Simulation summary

Formula & Space group & System & experiment & Functional & Remark & Result \\
\hline
InGaBiAs & P$\bar{4}$m2, No. 115 & periodic 2/2 multilayer & - & r2SCAN meta-GGA & - & calculated density 6.450 g cm⁻³; average nearest-neighbor distance 2.638 angstrom; a 4.381 angstrom; unit-cell edge length c 12.57 angstrom; mean In–neighbor distance (4 nearest neighbors) 2.762 angstrom; mean Ga–neighbor distance (4 nearest neighbors) 2.637 angstrom \\
InSb$_{2}$Te$_{4}$ & - & atomically thin sheet & - & rev-vdW-DF2 & doubtful & electronic density of states near the Fermi level (within about 0.2 eV) 0.541 states/eV per atom \\
Hf2CuPd & P21/m & 4 + 4 superlattice & - & HSE06 hybrid DFT & - & electronic density of states near the Fermi level (within about 0.4 eV) 0.434 states/eV per atom \\
Ni$_{2}$Sn$_{2}$Al & P$\bar{3}$m1, No. 164 & - & - & r2SCAN meta-GGA & - & ΔE$_{f}$ -0.18 eV atom⁻¹ \\
TiCu2Al & P4/mmm & - & - & PBEsol+SOC & - & electronic density of states near the Fermi level (within about 0.4 eV) 0.634 states/eV per atom; maximum spin magnetic moment on a single atom 0.477 μB; maximum absolute local orbital moment 0.003 μB \\
YErPd2As2P2 & P4mm & 1 + 1 superlattice & - & MACE-MPA-0 (machine-learned potential) & - & ΔE$_{f}$ -0.97 eV atom⁻¹ \\
AgAlGaS3Br & Cm & 1 + 1 superlattice & - & DFT (PBEsol) & - & ΔE$_{f}$ -0.78 eV atom⁻¹ \\
LiSmTe$_{2}$ & R$\bar{3}$m, No. 166 & - & - & HSE06 hybrid DFT & - & maximum spin magnetic moment on a single atom 5.021 μB \\
MgZnC$_{2}$N$_{4}$ & R$\bar{3}$m, No. 166 & periodic 2/2 multilayer & - & PET-OMAD-S (machine-learned potential) & - & ΔE$_{f}$ -0.38 eV atom⁻¹ \\
B$_{2}$AsP & Pmc2$_{1}$, No. 26 & - & - & MS2 & doubtful: it includes the strain energy of another functional's geometry & ΔE$_{f}$ -0.31 eV atom⁻¹ \\
In$_{3}$GaTeSeS$_{2}$ & Pm, No. 6 & periodic 2/2 multilayer & - & r2SCAN meta-GGA & - & theoretical energy band gap 1.02 eV \\
LaAmI6 & P-3 & 2 + 2 superlattice & - & HSE06 hybrid DFT & doubtful & theoretical energy band gap 0.96 eV \\
AgAuIn2 & P21/c & 2 + 2 superlattice & - & HSE12s+SOC & - & electronic density of states near the Fermi level (within about 0.4 eV) 0.287 states/eV per atom \\
Zr$_{8}$NiPtAlGa & P422, No. 89 & periodic 1/1 multilayer & - & vdW-DF3-opt2 & - & electronic density of states near the Fermi level (within about 0.4 eV) 1.273 states/eV per atom \\
TiGeO$_{4}$ & P2$_{1}$, No. 4 & periodic 2/2 multilayer & - & r2SCAN meta-GGA & doubtful & electron effective mass 2.74 m_0 \\
Sr$_{2}$MnZnO$_{2}$S$_{2}$ & P3m1, No. 156 & - & - & DFT (PBEsol) & - & magnetization M 0.62 Bohr magnetons per atom \\
Cu$_{2}$AlGaS$_{4}$ & P222$_{1}$, No. 17 & periodic 2/2 multilayer & - & r2SCANh & - & strong-absorption onset (α = 10 μm⁻¹) 3.279 eV; R(589 nm) 20.47 %; n at 589 nm 2.652; extinction coefficient k at 589 nm 0.000; n at 193 nm 2.690; extinction coefficient k at 193 nm 1.010 \\
Po3Bi2 & - & sheet & - & r2SCAN+rVV10 & - & E$_{vac}$ − E$_{CBM}$ 4.41 eV \\
Zn2C & Fm-3m & - & - & DFT (PBEsol) & - & ΔE$_{f}$ 0.68 eV atom⁻¹ \\
ZnHgAs2P2 & R3m & 2 + 2 superlattice & - & SCAN+rVV10 & - & electronic density of states near the Fermi level (within about 0.4 eV) 0.254 states/eV per atom \\
AgAuIn4 & P-6m2 & 1 + 1 superlattice & - & optB88-vdW & - & ΔE$_{f}$ -0.04 eV atom⁻¹ \\
Mn2Fe4SnSi & P4/mmm & 1 + 1 superlattice & - & r2SCAN meta-GGA & doubtful: the average over energy may be far from the value at the Fermi level itself, and can even change the other way & spin polarization near the Fermi level -23.66 % \\
Hf$_{2}$Ni$_{8}$AgHg & P$\bar{4}$m2, No. 115 & periodic 1/1 multilayer & - & PET-OMat-S (machine-learned potential) & - & ΔE$_{f}$ -0.34 eV atom⁻¹ \\
NbPd3 & Pmmn & - & NbPd3 (I4/mmm): volume = 15.01 Å³/atom (diffraction) & SOGGA & - & average volume per atom 14.8 A^3/atom \\
Sn4SPoTe2 & Fmm2 & - & - & r2SCAN meta-GGA & - & average volume per atom 32.3 A^3/atom \\
TaIr$_{2}$ & Cmmm, No. 65 & - & - & r2SCAN meta-GGA & - & a 3.933 angstrom; cell length b 12.05 angstrom; unit-cell edge length c 3.870 angstrom; calculated density 20.47 g cm⁻³; average nearest-neighbor distance 2.726 angstrom; mean Ir–neighbor distance (12 nearest neighbors) 2.779 angstrom \\
Pt$_{3}$Cu$_{2}$ & R$\bar{3}$m, No. 166 & - & - & HSE06 hybrid DFT & - & average volume per atom 14.1 A^3/atom \\
Y$_{2}$Pt$_{2}$NiPdIn$_{2}$ & P3m1, No. 156 & periodic 1/1 multilayer & - & DFT-LDA & - & electronic density of states near the Fermi level (within about 0.4 eV) 0.569 states/eV per atom \\
PdPt$_{2}$NiSi$_{2}$ & P3m1, No. 156 & - & - & MACE-MPA-0 (machine-learned potential) & - & ΔE$_{f}$ -0.57 eV atom⁻¹ \\
Mn$_{6}$CoNi & P$\bar{6}$m2, No. 187 & periodic 1/1 multilayer & - & MACE-MPA-0 (machine-learned potential) & - & bulk modulus K 182 GPa \\
MgZn3Hg2TeSSe4 & Cm & 2 + 2 superlattice & - & HSE06 hybrid DFT & - & theoretical energy band gap 1.30 eV \\
CaYPd$_{4}$Si$_{2}$P$_{2}$ & P4mm, No. 99 & periodic 1/1 multilayer & - & optB88-vdW & doubtful: the k-mesh, or the interpolation on it, may be too coarse & electronic density of states near the Fermi level (within about 0.4 eV) 0.422 states/eV per atom \\